First-principles data

At the r2SCAN+rVV10 level, hexagonal NiSe shows an average volume per atom of 15.9 A^3/atom. Measurements on it find a volume of 15.55 Å³/atom (diffraction).
According to r2SCAN meta-GGA, Li2Ba5W3O15 (P63mc) has an average volume per atom of 13.7 A^3/atom. When it is measured, the volume is 13.64 Å³/atom (diffraction).
According to r2SCAN meta-GGA, a (10-10)-oriented surface of Sc3Rh2In3 (P-62m) has a WF of 4.00 eV.
According to r2SCAN meta-GGA, YZrIn6 (P4/mmm) has a bulk modulus B of 70 GPa.
According to RPBE, the (10-10) surface of La3AgSnSe7 (P63) has an energy of hydrogen adsorption with the revised Perdew–Burke–Ernzerhof (RPBE) functional of 0.49 eV.
According to r2SCAN meta-GGA, Co2CuSn (I4/mmm) has a largest site-resolved magnetic moment of 1.44 μB, a saturation magnetization of 0.00 T, a magnitude of the spin polarization at the Fermi level of 0.00 % and an energy gain of the FM state over the most stable alternative spin configuration of -63 meV per magnetic atom.
At the r2SCAN+rVV10 level, Ni5Ir (C2/m) shows a rigidity modulus of 110 GPa and an elastic modulus (E) of 288 GPa.
According to r2SCAN+rVV10, the (010) surface of RbCuTe3 (P-1) has a surface energy σ of 0.23 J/m².
At the r2SCAN meta-GGA level, the (311) surface of Hf2ReCu (Fm-3m) shows a surface energy σ of 2.45 J/m².
According to r2SCAN+rVV10, Ca2LaZn (I4/mmm) has a bulk modulus B of 28 GPa.
According to r2SCAN meta-GGA, a dilute solid solution of calcium in Nb2C (P-3m1) has an enthalpy of solution of Ca of 2.81 eV, a heat of solution of calcium at its solubility limit of 2.81 eV and a change in supercell volume due to one Ca atom of 6.2 Å3.
At the r2SCAN meta-GGA level, a (111)-oriented surface of cubic Y2O3 (Ia-3) shows a valence band maximum below the vacuum level of 5.65 eV.
According to r2SCAN meta-GGA, Pb3TiO5 (P2_1) has a mass density of 7.66 g/cm^3, a decomposition energy (negative if stable) of 32 meV per atom and a cohesive energy per atom of 4.97 eV atom⁻¹.
At the r2SCAN+rVV10 level, a (21-34)-oriented surface of NaSbTe2 (R-3m) shows a surface energy σ of 0.40 J/m².
According to r2SCAN+rVV10, Cd2GeO4 (Pnma) has an average volume per atom of 15.8 A^3/atom. When Cd2GeO4 (Pnma) is measured, the volume is 13.54 Å³/atom (diffraction).
At the r2SCAN meta-GGA level, Np2Ni3P4 (P-4m2) shows a largest site-resolved magnetic moment of 3.51 μB, a saturation magnetization of 0.00 T, a magnitude of the spin polarization at the Fermi level of 0.00 % and an energy gain of the FM state over the most stable alternative spin configuration of -130 meV per magnetic atom.
At the rev-vdW-DF2 level, MoTe2 (P-6m2) shows a ΔHf of -0.24 eV atom⁻¹. Measurements on MoTe2 (P21/m) find a formation enthalpy of -84 kJ/mol (powder, 298.15 K, quoted from O'Hare and Hope).
At the r2SCAN meta-GGA level, the (211) surface of ScMo2O6 (P42/mnm) shows a surface energy σ of 1.14 J/m².
According to r2SCAN meta-GGA, Mn3Co2RhAs3 (Amm2) has a surface energy γ of the lowest-energy face in its most stable termination of 0.71 J/m² and a WF of the most easily formed facet in its most stable termination of 4.80 eV.
According to r2SCAN+rVV10, elpasolite Cs2NaScF6 has a rigidity modulus of 24 GPa and an elastic modulus (E) of 62 GPa.
According to r2SCAN+rVV10, RbPbBr3 (Cmcm) has a ΔHf of -1.45 eV atom⁻¹.
According to r2SCANh, Ag16Cu8AsP7S32 (I-4) has an average volume per atom of 20.1 A^3/atom.
At the r2SCAN meta-GGA level, SrCuIn4 (Cmcm) shows an average volume per atom of 24.3 A^3/atom.
According to r2SCAN meta-GGA, the (11-20) surface of Zn2Sc2O5 (R3m) has a surface energy σ of 1.08 J/m².
According to r2SCAN+rVV10, Mg3WO6 (R3) has a net spin moment of 0.00 μB per atom.
At the r2SCAN meta-GGA level, Cr3Ni5 (Cmmm) shows a largest site-resolved magnetic moment of 2.56 μB, a saturation magnetization of 0.57 T and a magnitude of the spin polarization at the Fermi level of 33 %.
At the r2SCAN meta-GGA level, Fe3Ga2Si2 (I4/mmm) shows a net spin moment of 0.00 μB per atom.
According to HSE06 hybrid DFT, Cu3TeS3Cl (R3m) has a calculated direct band gap of 1.94 eV and a calculated SOC-corrected band gap of 1.72 eV.
According to an optimally tuned hybrid (PBE-based), HfGeO4 (I41/a) has an optimally tuned αSR of 27.3 % and a position variance ⟨r²⟩ − ⟨r⟩² of the tuning Wannier function of 1.02 Å².
At the r2SCAN meta-GGA level, half-Heusler LiZnAs (F-43m) shows an average volume per atom of 17.2 A^3/atom.
According to r2SCAN meta-GGA, CoSn (P6/mmm) has a largest site-resolved magnetic moment of 1.13 μB, a saturation magnetization of 0.00 T, a magnitude of the spin polarization at the Fermi level of 0.00 % and an energy gain of the FM state over the most stable alternative spin configuration of -32 meV per magnetic atom.
According to r2SCAN meta-GGA, a (10-12)-oriented surface of CaPd2In (P6_3/mmc) has a surface energy σ of 0.98 J/m².